DFT results

According to LDA, InAsO2 in R-3m (remark: without LO-TO splitting) has a highest-frequency Γ mode without LO–TO splitting of 546 1/cm.
According to PET-OMat-S (machine-learned potential), BaIr2As2 in I4/mmm has an elastic stiffness c44 of 25.82 GPa, a Hill-averaged Poisson ratio of 0.298, an isotropic aggregate VP of 3.614 km/s, a transverse wave speed cT in a polycrystalline solid of 1.940 km/s and a Debye characteristic temperature from elastic data of 230.5 K. Experimentally, it has a Debye temperature of 202 K (polycrystal, calorimetric, T³ term of the heat capacity).
At the Hartree-Fock level, ordered Cd0.5Hg0.5Se0.25S0.5Te0.25 in Pm shows a calculated band gap Eg of 6.1 eV.
At the rVV10 level, MgNbVO2F8 in Cm (uniaxial strain ∥ [100]: +1.2%) shows a calculated smallest direct gap of 2.600 eV.
According to r²SCAN, SrNiCuZn in R3m has a V/N of 20 A^3/atom.
According to SevenNet-l3i5 (machine-learned potential), GeTiO4 in C2221 has a V/N of 22 A^3/atom.
At the r²SCAN level, HfPtZn in P21/m shows a D(E) averaged from about 0.4 eV below to about 0.4 eV above EF of 0.397 states/eV per atom.
According to r²SCAN+rVV10, CaMgTl2I6 in Pm has a V/N of 39 A^3/atom.
According to r²SCAN, ordered In0.25Ga0.5Al0.25As in Pmm2 has a calculated band gap Eg of 0.9 eV.
According to r²SCAN, V2GeO in R3m (remark: without LO-TO splitting) has a highest-frequency Γ mode without LO–TO splitting of 506 1/cm.
According to HSE06, SiC in Imm2 has a V/N of 11 A^3/atom. When SiC (R3m) is measured, the volume is 10.36 Å³/atom (diffraction).
At the PBEsol level, TiNbO4 in I-4m2 (-2% uniaxial strain along [001]) shows an a of 3.920 Å, a cell parameter along the c axis of 9.376 Å, a crystal density of 4.720 g cm⁻³, a mean NN distance of 1.989 Å, a shortest Ti–neighbor distance in the first coordination shell of 1.989 Å and a longest Ti bond length in the first coordination shell of 1.999 Å.
According to PET-OMat-S (machine-learned potential), TiSi5C6 in P3m1 has an E_form of -0.2 eV per atom.
According to PET-OMat-S (machine-learned potential), Ta2GaB in P63/mmc has a bulk modulus of 166 GPa.
At the r²SCAN level, wurtzite-derived BeSiN2 (+1.6% biaxial strain in (001), no Poisson relaxation) shows a strain energy of 8.094 meV atom⁻¹ and a half-trace of the in-plane stress tensor (compression negative) of 9.373 GPa.
According to r²SCAN, ScGaAlN3 in I4mm (remark: without LO-TO splitting) has a highest-frequency Γ mode without LO–TO splitting of 743 1/cm.
According to PET-MAD-S 1.6 (machine-learned potential), Cd4Hg2Se2TeS3 in C2 (at a pressure of 6 GPa) (remark: without LO-TO splitting) has a highest-frequency Γ mode without LO–TO splitting of 312 1/cm.
At the PET-OMat-S (machine-learned potential) level, InTa3B8 in P6/mmm shows a wavenumber of the lowest-lying optical phonon at the Brillouin zone centre (negative if imaginary) of -46.80 1/cm.
According to LDA, Li2BiSbS4 in P2/m (remark: doubtful) has an average electronic part of the relative permittivity of 10.65 and a directionally averaged long-wavelength refractive index of 3.263.
At the r²SCAN+D4 level, ordered In0.25Ga0.75P in Pmm2 shows an ε(0) of 12.
At the r²SCAN level, SnSi4Ge2C in Pm shows a V/N of 19 A^3/atom.
According to PBEsol, AuPbSb in F-43m has a bulk modulus of 73 GPa.
At the r²SCAN level, K2LiSb in F-43m shows a V/N of 30 A^3/atom.
According to r²SCAN+SOC, Ta2NbWCu2 in Cmmm has a V/N of 16 A^3/atom.
At the PET-OMat-S (machine-learned potential) level, YAgGa2Al in F222 shows a V/N of 19 A^3/atom.
At the PBEsol level, GaAl5N5P in P3m1 ((0001)-plane biaxial strain: +1%) shows a V/N of 12 A^3/atom.
According to LDA, NaCuS in P-6m2 has an elastic stiffness c33 of 62.48 GPa, an elastic stiffness c44 of 14.20 GPa, a Hill-averaged Poisson ratio of 0.296, an isotropic aggregate VP of 5.023 km/s, a transverse wave speed cT in a polycrystalline solid of 2.703 km/s and a Debye characteristic temperature from elastic data of 349.3 K.
According to r²SCAN, BaAu2P2 in P21/m (remark: doubtful: this method may have relaxed the cell to another structure than the given one) has a D(E) averaged from about 0.2 eV below to about 0.2 eV above EF of 0.413 states/eV per atom.
According to r²SCAN+rVV10, K4NiP2S8 in P-1 has a calculated band gap Eg of 1.5 eV.
At the r²SCAN level, LaCuTe in P4/nmm (remark: without LO-TO splitting) shows a highest-frequency Γ mode without LO–TO splitting of 137 1/cm.
At the PBEsol level, In3GaAsN2Sb in Cm shows an E_form of 0.0 eV per atom.
At the r²SCAN level, TiTaWMo in Pm shows a room-temperature resistivity of 18 micro-ohm cm.